Simulation summary

Q: What does MACE-MPA-0 (machine-learned potential) give for orthorhombic TiNbMo5 (space group Fmm2) (remark: without LO-TO splitting)?
A: The highest-frequency Γ mode without LO–TO splitting is 232 1/cm.

Task: estimate the r2SCAN result for monoclinic Sn2BiScSe2S3 (space group Cm) ((001) biaxial strain, ε∥ = +3.6%, ε⊥ = 0).
Answer: hole effective mass (harmonic mean over directions) 0.417 m_0, elastic strain energy 19.26 meV atom⁻¹ and average of the two in-plane principal stresses (tension taken as positive) 2.920 GPa

Q: What does PET-OMAD-S (machine-learned potential) give for trigonal ordered In0.75Al0.25As0.75P0.25 (space group P3m1)?
A: The volume per atom is 26 Å3/atom.

Task: estimate the PBEsol result for rhombohedral Fe7Cr6 (space group R-3m) (remark: doubtful).
Answer: electronic DOS in a window of about ±0.4 eV centered on the Fermi energy 1.360 states/eV per atom, spin polarisation in the vicinity of the Fermi level 0.81 % and maximum local spin moment 0.759 μ_B

Task: estimate the r2SCAN result for tetragonal Co3CuAg4 (space group P4/mmm).
Answer: electronic DOS in a window of about ±0.2 eV centered on the Fermi energy 0.379 states/eV per atom, spin polarisation in the vicinity of the Fermi level -39.35 % and maximum local spin moment 2.070 μ_B

Q: What does optB88-vdW give for Hf2Se (space group P63/mmc)?
A: The volume per atom is 21 Å3/atom.

Q: What does r2SCAN give for monoclinic Ni3Sn4 (space group C2/m) (strained +4.5% in shear between [001] and [010])?
A: The mean NN distance is 2.567 Å, the d_min(Ni–first shell) is 2.534 Å and the distance from Ni to its farthest first-shell neighbor is 2.748 Å.

Task: estimate the PET-OMat-S (machine-learned potential) result for trigonal ordered Mg0.25Hg0.75S0.25Se0.75 (space group P3m1).
Answer: shear modulus (VRH average) 14.87 GPa, Hill-averaged Young's modulus 40.07 GPa, stiffness matrix element C11 64.71 GPa, stiffness matrix element C12 37.16 GPa, stiffness matrix element C13 29.20 GPa and stiffness matrix element C33 73.54 GPa

Q: What does PBEsol give for tetragonal La2Pt2Pd2P3 (space group I-4m2)?
A: The volume per atom is 18 Å3/atom.

Q: What does PBEsol give for hexagonal MnB2 (space group P6/mmm) ([0001] axis strained uniaxially by +1.2%)?
A: The lattice parameter along the a axis is 2.980 Å, the lattice parameter c is 2.916 Å, the crystallographic density Dx is 5.668 g/cc, the mean NN distance is 1.899 Å, the d_min(Mn–first shell) is 2.255 Å and the distance from Mn to its farthest first-shell neighbor is 2.255 Å.
Measurements on unstrained MnB2 (P6/mmm) find a = 3.009, c = 3.039 Å. Measurements on unstrained MnB2 (hexagonal, P6/mmm) find a density of 5.3 g/cm³ (298 K).

Task: estimate the optB88-vdW result for monoclinic W2NbSe6 (space group Cm).
Answer: computed E_gap 0.0 eV

Q: What does PBEsol give for triclinic ordered PtS1.5Te0.5 (space group P-1) (at 0.5 gigapascals)?
A: The distance from Pt to its farthest first-shell neighbor is 2.634 Å and the ΔV/V is -2.011 %.

Task: estimate the PET-MAD-S 1.6 (machine-learned potential) result for tetragonal Ru2NiRhAl2 (space group P4mm) (at 5 gigapascals).
Answer: volume per atom 13 Å3/atom

Q: What does vdW-DF3-opt1 give for tetragonal V2Ir3Hg (space group P4/mmm) (remark: doubtful: it includes the strain energy of another functional's geometry)?
A: The formation energy is -0.3 eV per atom.

Q: What does PET-OMAD-S (machine-learned potential) give for rhombohedral MgHg2Be2Te5 (space group R3m) (remark: without LO-TO splitting)?
A: The highest-frequency Γ mode without LO–TO splitting is 481 1/cm.

Task: estimate the HSE06 result for monoclinic ScInS3 (space group P2/m).
Answer: average distance from the S site to the atoms in its nearest-neighbour shell 2.454 Å

Task: estimate the r2SCAN result for orthorhombic Pd3S (space group Cmcm) (biaxially strained by -2% in the (010) plane).
Answer: electronic DOS in a window of about ±0.2 eV centered on the Fermi energy 0.317 states/eV per atom, elastic strain energy 6.616 meV atom⁻¹ and average of the two in-plane principal stresses (tension taken as positive) -3.475 GPa

Task: estimate the rVV10 result for tetragonal GeSe2 (space group I-42d) (remark: doubtful: it relaxed to a cell whose proportions differ from the given one's by over 8%).
Answer: volume per atom 28 Å3/atom

Task: estimate the PBEsol result for chalcopyrite CuTlTe2.
Answer: formation energy -0.1 eV per atom
Measurements on CuTlTe2 (phase not stated) find a formation enthalpy of -72.6 kJ/mol (298 K, EMF).

Task: estimate the PBEsol result for rhombohedral Ta5C3P2 (space group R-3m).
Answer: electronic DOS in a window of about ±0.2 eV centered on the Fermi energy 0.268 states/eV per atom

Task: estimate the PBEsol result for tetragonal MnNiZn6 (space group I4/mmm) (at 6 gigapascals).
Answer: computed E_gap 0.0 eV

Task: estimate the r2SCAN+rVV10 result for cubic Lu3ScSb4 (space group Pm-3m) ([111] axis strained uniaxially by +3%).
Answer: volume per atom 27 Å3/atom

Q: What does vdW-DF3-opt2 give for trigonal Pb2BO3Br (space group P321)?
A: The hole effective mass (harmonic mean over directions) is 1.083 m_0.

Task: estimate the DD-r2SCANH result for AsSeI (space group P-1) (on the lattice of AsSI).
Answer: computed E_gap 1.3 eV

Q: What does HSE06 give for monoclinic BaAg2IrF8 (space group P2/m) (biaxially strained by +1.5% in the (100) plane)?
A: The net magnetic moment μ is 0.1 Bohr magnetons per atom.

Task: estimate the HSE06 result for monoclinic Cd4ZnHgSe5Te (space group Cm).
Answer: lattice parameter along the a axis 16.11 Å, unit cell dimension b 4.338 Å, lattice parameter c 10.36 Å, crystallographic density Dx 5.897 g/cc, mean NN distance 2.618 Å and conventional unit cell angle β 105.6 deg

Q: What does BLYP give for MgIn2SnN4 (space group Pmm2) (remark: doubtful: it includes the strain energy of another functional's geometry)?
A: The formation energy is 0.1 eV per atom.

Q: What does r2SCAN give for cubic Tl2LiGaF6 (space group Fm-3m)?
A: The volume per atom is 14 Å3/atom.

Q: What does PET-OMat-S (machine-learned potential) give for monoclinic Hf2FeCo6 (space group C2/m) (biaxially strained by +2% in the (010) plane)?
A: The volume per atom is 13 Å3/atom.

Q: What does MACE-MPA-0 (machine-learned potential) give for HfNi6Ge6 (space group P6/mmm) (-1.5% biaxial strain in the (0001) plane)?
A: The elastic strain energy is 5.816 meV atom⁻¹ and the average of the two in-plane principal stresses (tension taken as positive) is -4.669 GPa.

Task: estimate the PBEsol result for rhombohedral Cr2AlC (space group R3m).
Answer: θD from elastic constants 759.4 K
As measured, Cr2AlC (P63/mmc) has a Debye temperature of 673 K (polycrystal, calorimetric, low-temperature heat capacity).

Q: What does HSE06 give for wurtzite-stannite Ag2HgSnSe4?
A: The computed smallest valence-to-conduction band gap at the same k-point is 0.463 eV.